DFT results

With DFT (PBEsol), we obtain for titanium orthosilicate (P2) (-3.6% [010] uniaxial strain, lateral dimensions fixed) (remark: doubtful) a mean electron effective mass of 1.78 electron masses.
Calculations on InAl$_2$GaPAs$_3$ (Pm) (+1.5% biaxial (001) strain at constant perpendicular cell length) with RPBE yield a mean electron effective mass of 0.09 electron masses.
With SCAN, we obtain for Pb4SSe3 (P-6m2) a mean electron effective mass of 0.26 electron masses.
With TASK, we obtain for Cd2ZnS2Se (Imm2) a mean electron effective mass of 0.19 electron masses.
Calculations on LaLuAl2O6 (R3) (+1% biaxial strain in the (0001) plane) with optB88-vdW (remark: doubtful) yield a mean electron effective mass of 0.56 electron masses.
Calculations on HfSi$_3$O$_8$ (Cmmm) with DFT (PBEsol) yield a mean electron effective mass of 0.75 electron masses.
Calculations on Na4Br3Cl (Pm-3m) (-1% biaxial strain in the (001) plane) with DFT (PBEsol) yield a mean electron effective mass of 0.32 electron masses.
With DFT (PBE), we obtain for CdV2O6 (C2/m) a mean electron effective mass of 3.73 electron masses.
With DFT (PBEsol), we obtain for Zn2HfSnO6 (R3) (-1.2% biaxial strain in the (11-20) plane) a mean electron effective mass of 0.29 electron masses.
When unstrained AgCl (Fm-3m) is measured, the electron mass is 0.302 m_e. With GFN1-xTB (tight binding), we obtain for B1 silver chloride (+0.8% equibiaxial strain in (111)) a mean electron effective mass of 0.74 electron masses.
With DFT-LDA, we obtain for B$_6$N$_5$As (R32) (remark: doubtful) a mean electron effective mass of 0.71 electron masses.
With WC, we obtain for Al$_3$P$_2$As (P3m1) a mean electron effective mass of 0.32 electron masses.
With DFT-LDA, we obtain for GeSi$_5$ (P3m1) a mean electron effective mass of 0.27 electron masses.
With DFT (PBEsol), we obtain for LaYGa$_2$O$_6$ (R32) a mean electron effective mass of 0.48 electron masses.
With rev-vdW-DF2, we obtain for PbCdSSe (R3m) (+3% biaxial strain in the (0001) plane, other dimensions held) (remark: doubtful) a mean electron effective mass of 0.24 electron masses.
With DFT (PBEsol), we obtain for Cd$_3$MgS$_3$Se (P3m1) a mean electron effective mass of 0.14 electron masses.
With GLLB-SC, we obtain for Ga$_2$PAs (Cm) (-0.8% uniaxial deformation along [001]) a mean electron effective mass of 0.17 electron masses.
With DFT-LDA, we obtain for MgCd$_2$ZnO$_4$ (P3m1) (remark: doubtful: the gap is so narrow that the bands may be inverted) a mean electron effective mass of 0.09 electron masses.
Experiment gives SiO2 (amorphous) an electron mass of 0.5 m_e (film, tunnelling effective mass, thermally grown thin oxide, Fowler-Nordheim tunnelling). With DFT (PBEsol), we obtain for SiO2 (P6222) (+3% biaxial strain in the (0001) plane) a mean electron effective mass of 0.52 electron masses.
Calculations on Al2AsPO8 (P222) (-0.8% biaxial strain in the (100) plane) with PBE+D3(BJ) yield a mean electron effective mass of 0.67 electron masses.
With DFT (PBEsol), we obtain for YLuSi$_2$O$_7$ (C2/c) a mean electron effective mass of 0.48 electron masses.
With DFT-LDA, we obtain for WMoTe4 (P-6m2) a mean electron effective mass of 0.41 electron masses.
With GLLB-SC, we obtain for NaNbO3 (Amm2) (-3% uniaxial strain along [010]) a mean electron effective mass of 0.61 electron masses.
Calculations on Ga$_5$P$_3$As$_2$ (R3m) with DFT (PBE) yield a mean electron effective mass of 0.09 electron masses.
Calculations on SrPbTi$_2$O$_6$ (Pmm2) (+3.6% uniaxial deformation along [010]) with DFT (PBE) (remark: doubtful) yield a mean electron effective mass of 0.77 electron masses.
With DFT-LDA, we obtain for PbZrO2Se (P4/mmm) a mean electron effective mass of 0.11 electron masses.
Calculations on In4Se3S (P3m1) with DFT-LDA (remark: doubtful: the gap is so narrow that the bands may be inverted) yield a mean electron effective mass of 0.07 electron masses.
With WC, we obtain for a sheet of PbCdBr4 (+1% biaxial strain in its plane) a mean electron effective mass of 0.55 electron masses.
With LAK, we obtain for Mg$_3$Zn$_5$Te$_8$ (Pm) a mean electron effective mass of 0.17 electron masses.
Calculations on GaAl$_2$B$_3$N$_6$ (P3m1) ([11$\bar{2}$0], [1$\bar{1}$00] shear strain component = +3%) with mBJ yield a mean electron effective mass of 0.69 electron masses.
Calculations on In$_2$GaAlO$_6$ (P$\bar{6}$m2) with DFT (PBE) yield a mean electron effective mass of 0.22 electron masses.
Calculations on CdZnSi2O6 (R3) (+4.5% biaxial strain in the (0001) plane, other dimensions held) with PBE+D3(BJ) yield a mean electron effective mass of 0.27 electron masses.